Simulation summary

With PBEsol, we obtain for CdInSbSe (space group R3m, no. 160) a shear modulus (Hill average) of 17.85 GPa, a Young's modulus (Hill average) of 47.34 GPa, an elastic constant C11 of 73.81 GPa, an elastic constant C12 of 33.23 GPa, an elastic constant C13 of 28.81 GPa and an elastic constant C33 of 78.47 GPa. Calculations on the (11-20) surface of Co4PtNi (space group P6/mmm) (8.0 Å film) with PBEsol yield a work function of 5.05 eV. With PBEsol+DMFT, we obtain for Ru$_{4}$Co$_{4}$Si$_{3}$Ge (space group Pm, no. 6) a largest lasting moment of a d shell in the paramagnet of 0.497 μB, a largest instantaneous moment of a d shell of 1.508 μB and a mass enhancement of the quasiparticles of 1.550. Calculations on Mg$_{3}$Sc$_{4}$Ru (space group P4/mmm, no. 123) with HSE06 yield a density of states within about 0.2 eV of the Fermi level of 0.383 states/eV per atom. Calculations on a (100)-oriented KCuFCl$_{2}$ surface (space group I4/mcm, no. 140) (7.0 Å slab) with LDA (remark: doubtful: it includes the strain energy of another functional's geometry) yield a surface energy of 0.39 J/m2. Calculations on Vac$_{\mathrm{V}}^{×}$ (next to 6 N) in Nb$_{2}$VCN$_{2}$ (space group P3m1, no. 156) (48 atoms per supercell, pure elements as reference) with PET-OMat-S (machine-learned potential) yield a defect formation energy of 1.84 eV. Calculations on V$_{\mathrm{As}}^{×}$ (site 3 of 6) in In$_{6}$GaAs$_{6}$Sb (space group P1, no. 1) (28 atoms per supercell, pure elements as reference) with HSE06 yield a defect formation energy of 2.95 eV. With HSE06+D3, we obtain for Bi$_{2}$In$_{3}$SbTe$_{9}$ (space group Cm, no. 8) a volume of 32.6 Å³/atom. Calculations on the (101) surface of IrNiSn4 (space group P4/mmm) (3.6 Å film) with BEEF-vdW yield a calculated band gap of 0.00 eV. Calculations on CaRu$_{2}$Ga$_{3}$ (space group Cmcm, no. 63) with r2SCAN yield an energy of formation of -0.43 eV/atom. With PET-OMAD-S (machine-learned potential), we obtain for ordered Ir$_{3}$Te$_{1.5}$S$_{0.5}$ (space group R3, no. 146) (remark: doubtful: the cell and its end members may not have kept one structure) an energy of mixing from Ir3Te2 and Ir3S2 in the R32 structure of 32.63 meV/atom. Calculations on a (110)-oriented YSc$_{2}$Cu surface (space group Cmcm, no. 63) (12.7 Å slab) with PBEsol yield a calculated band gap of 0.00 eV. Calculations on Nb$_{2}$Sn$_{3}$Pb (space group Fdd2, no. 43) with r2SCAN yield a volume of 23.0 Å³/atom. Calculations on Zn$_{3}$P$_{2}$O$_{8}$ (space group P$\bar{1}$, no. 2) with PBEsol yield a volume of 11.2 Å³/atom. Experiment gives Zn3P2O8 (C2/c) a volume of 12.80 Å³/atom (diffraction). With PBEsol, we obtain for a neutral In vacancy in In2AlPAs2 (space group I-4m2) (30-atom cell, from the pure elements) a defect formation energy of 3.78 eV. Calculations on a (001)-oriented Pt$_{2}$Ni surface (space group I4$_{1}$/amd, no. 141) (5.7 Å slab) with PBEsol yield a work function of 5.44 eV. Calculations on a (100)-oriented ordered ZnS$_{0.6}$Se$_{0.4}$ surface (space group Imm2, no. 44) (7.7 Å slab) with N12 yield an ionization energy of 5.81 eV. With r²SCAN+D3(BJ), we obtain for NiSe (space group R$\bar{3}$m, no. 166) a lattice constant a of 3.670 Å and a lattice constant c of 18.10 Å. With HSE06, we obtain for Ga$_{8}$Al$_{2}$N$_{4}$As$_{5}$P (space group Pm, no. 6) a density of states within about 0.4 eV of the Fermi level of 0.058 states/eV per atom. With PBEsol, we obtain for Ni$_{2}$Cu$_{3}$Al$_{3}$ (space group P$\bar{6}$2m, no. 189) a density of states within about 0.4 eV of the Fermi level of 0.298 states/eV per atom. Calculations on Ba$_{3}$Zn$_{4}$Ga$_{2}$ (space group C2/m, no. 12) with r2SCAN (remark: doubtful: the cells may differ in a second way, such as a distortion that only some of them made, so their differences needn't come from the stated change) yield a density of states within about 0.4 eV of the Fermi level of 0.764 states/eV per atom. Calculations on Pt$_{\mathrm{Au}}$ (next to 6 Bi and 2 Cu) in Au$_{2}$Cu$_{4}$Sn$_{3}$Bi$_{3}$ (space group P3m1, no. 156) (on 1 of 6 sublattice sites) with SOGGA yield a density of states within about 0.4 eV of the Fermi level of 0.417 states/eV per atom. With r2SCAN, we obtain for V$_{\mathrm{Rh}}^{×}$ in FeRh$_{4}$CuGa$_{2}$ (space group P4/mmm, no. 123) (32 atoms/cell) a density of states within about 0.4 eV of the Fermi level of 0.445 states/eV per atom, a spin polarisation near the Fermi level of -24.26 %, a net spin moment of the cell of 18.64 μB and a largest spin moment on one atom of 3.459 μB. Calculations on Hf$_{\mathrm{Sc}}$ in wolframite-type ScTaO$_{4}$ (space group P2/c, no. 13) (on 1 of 4 sublattice sites) with r2SCAN yield a net spin moment of the cell of 0.956 μB and a largest spin moment on one atom of 0.108 μB. Calculations on Au$_{\mathrm{Sn}}^{×}$ in Sr$_{3}$Au$_{2}$Sn$_{2}$ (space group C2/m, no. 12) (28 atoms per supercell, pure elements as reference) with HSE06 (remark: doubtful: it includes the strain energy of another functional's geometry) yield a defect formation energy of 0.15 eV. With r2SCAN, we obtain for Nb6CN2 (space group P312) a lattice constant a of 5.341 Å and a lattice constant c of 4.959 Å. Calculations on V substituting for Ir in IrO2 (space group P42/mnm) (1 in 8) with r2SCAN yield a lattice constant a of 4.487 Å, a lattice constant c of 3.137 Å, a mean distance from the doped site to its 6 nearest neighbours of 1.941 Å and a change in volume per atom of -0.802 %. With vdW-DF2, we obtain for a (110)-oriented La$_{5}$CS$_{4}$ surface (space group I4/m, no. 87) (19.3 Å slab) a work function of 2.91 eV. With PET-MAD-S 1.6 (machine-learned potential), we obtain for the (100) surface of TiPtAuCu (space group I-4m2) (7.8 Å film) a surface energy of 1.87 J/m2. Calculations on a (010)-oriented TiAg$_{2}$Cu$_{3}$Al$_{4}$ surface (space group Cm, no. 8) (4.1 Å slab) with WC yield a work function of 4.22 eV. With N12, we obtain for Zn substituting for Au (4-fold site) in FrAuCl3 (space group I4/mmm) (1 in 8) (remark: doubtful: the moment doesn't fit the electron count, so bands are partly filled on this k-mesh) a net spin moment of the cell of 0.501 μB and a largest spin moment on one atom of 0.093 μB. Calculations on BaBi$_{3}$ (space group Pm$\bar{3}$m, no. 221) with HSE12s (remark: doubtful) yield a mean Fermi velocity of 7.808 10⁵ m/s.